First-principles data

1. PbZrO3 (space group Amm2), biaxially strained by -0.8% in the (010) plane: LDA effective mass of electrons 0.32 mₑ
2. SnVS3Se (space group P3m1), at 6 GPa: LDA magnetization M 0.0 μB/atom
3. Mg2Zn3O5 (space group Cm), +1.2% biaxial strain in the (001) plane: GGA-PBEsol E_strained − E_unstrained 1.363 meV/atom, average in-plane stress (tensile positive) 1.609 GPa
4. Pb3Zr2O7 (space group I4/mmm), at 6 GPa: HSE calculated band gap Eg 3.0 eV
5. LuYAl2O6 (space group P4/mmm), at 6 GPa: AM05 directional harmonic mean hole mass ⟨1/mh*⟩⁻¹ 0.709 mₑ
6. Li2InSb (space group P4/mmm), biaxially strained by +1.6% in the (001) plane: GGA-PBEsol (remark: doubtful: the k-mesh, or the interpolation on it, may be too coarse) atomic volume 20 Å³ per atom
7. ordered Pb3Hg0.5Zn0.5Se4 (space group P2/m): PBE0@PBE calculated band gap Eg 1.9 eV
8. ordered In0.5Ga0.5Te, sheet: PW91 calculated smallest direct gap 1.431 eV
9. ZrNi6Ge3Si3 (space group P-6m2): GGA-PBEsol density ρ 7.553 g/cc, mean distance to the closest neighbouring atom 2.396 angstrom, lattice parameter along the a axis 4.967 angstrom, length of lattice vector c 7.670 angstrom, ⟨d⟩ from the Ni site to its 10 NNs 2.466 angstrom
10. ordered In0.5Al0.5P (space group P-4m2): GGA-PBEsol compression modulus 76 GPa
11. Cd3ZnSe4 (space group Cm): LDA lowest optical phonon frequency at Γ (imaginary shown as negative) 33.46 cm^-1
12. ordered Mg0.75Zn0.25Se (space group P3m1): GGA-PBE effective mass of electrons 0.16 mₑ
13. SnSiC2 (space group P3m1), -2.4% biaxial strain in the (0001) plane: GGA-PBE strain perpendicular to the (0001) plane 0.744 %
14. CuAu-ordered CuInTe2 (space group P-4m2): rev-vdW-DF2 (remark: without LO-TO splitting) highest-frequency Γ mode without LO–TO splitting 171 cm^-1
15. AgLiTa2O6 (space group Cmmm): SevenNet-0 (machine-learned potential) formation energy -2.3 eV/atom
16. RbTlMnO4 (space group P1): PBE+U largest atomic spin magnetic moment 1.070 Bohr magnetons
17. ordered Ge0.5Sn0.5TaC (space group P3m1): PW91 density of states within about 0.2 eV of the Fermi energy 0.541 states/eV per atom
18. zincblende SiC: GGA-PBEsol Poisson's ratio (Voigt–Reuss–Hill average) 0.169, Vickers hardness (empirical model) 28.36 GPa, longitudinal sound speed in the polycrystalline material 12.10 km s⁻¹, vt (polycrystal) 7.631 km s⁻¹, Debye temperature from elastic constants 1148 K [observed: Poisson's ratio = 0.14 (3C (β)), microindentation hardness = 25.5 GPa (β), longitudinal speed of sound = 11.2 km/s (cubic), Debye temperature = 1200 K (3C, quoted as acoustic-phonon Debye temperature, approximate); SiC (phase not stated): transverse speed of sound = 7.27 km/s (approximate)]
19. MoSSe, sheet: HSE (remark: doubtful: the step to a band edge, which was taken from another method's bands, may not hold here) E_vac − EF 4.5 eV
20. Cd4AsPCl2 (space group Pm), Pm chemical order, 62% hetero-pairs: rev-vdW-DF2 calculated band gap Eg 0.6 eV
21. PrLuAgZn (space group P4mm): SevenNet-l3i5 (machine-learned potential) second-order elastic constant C44 28.08 GPa, Poisson's ratio (Voigt–Reuss–Hill average) 0.332, longitudinal sound speed in the polycrystalline material 3.304 km s⁻¹, vt (polycrystal) 1.657 km s⁻¹, Debye temperature from elastic constants 191.8 K
22. ordered Sn0.5Ge0.5ScSbS4 (space group C222): HSEsol (remark: doubtful: the step to a band edge, which was taken from another method's bands, may not hold here) calculated band gap Eg 0.4 eV
23. Co2NiSi6 (space group I4/mmm): GFN1-xTB (tight binding) (remark: without LO-TO splitting) highest-frequency Γ mode without LO–TO splitting 373 cm^-1
24. monoclinic WO3 (space group P2_1/c), +2.4% biaxial strain in (100), no Poisson relaxation: MACE-MPA-0 (machine-learned potential) (remark: doubtful) E_strained − E_unstrained 11.68 meV/atom, average in-plane stress (tensile positive) 5.715 GPa
25. ordered Cd0.25Hg0.25Zn0.5S (space group P3m1), biaxially strained by +2% in the (0001) plane: PBEsol+D3(BJ) atomic volume 22 Å³ per atom
26. ordered Hf0.5Zr1.5CGe (space group Cmm2): r²SCAN density ρ 6.147 g/cc, mean distance to the closest neighbouring atom 2.236 angstrom, lattice parameter along the a axis 7.040 angstrom, lattice constant b 7.380 angstrom, length of lattice vector c 6.462 angstrom, ⟨d⟩ from the Hf site to its 4 NNs 2.419 angstrom
27. rhombohedral Sb, biaxially strained by -1% in the (0001) plane: GGA-PBEsol (remark: without LO-TO splitting) highest-frequency Γ mode without LO–TO splitting 138 cm^-1 [observed: unstrained Sb (A7 (Sb-I), R-3m): highest zone-centre phonon = 149.8 cm⁻¹ (300 K, Raman spectroscopy)]
28. Mn2Al4O9 (space group Pbam): PBE+U largest atomic spin magnetic moment 3.910 Bohr magnetons
29. ZnCuO2 (space group P4mm): LDA (remark: doubtful: it relaxed to a cell whose proportions differ from the given one's by over 8%) atomic volume 10 Å³ per atom
30. KF (space group Fm-3m): HSE06@PBE calculated band gap Eg 8.4 eV [observed: band gap = 10.8 eV]
31. GeSi4C7 (space group P-6): GLLB-SC effective mass of electrons 0.15 mₑ
32. CoTiF6 (space group Fm-3m), biaxially strained by -4.5% in the (001) plane: GGA-PBEsol (remark: not the ground state) magnetization M 0.4 μB/atom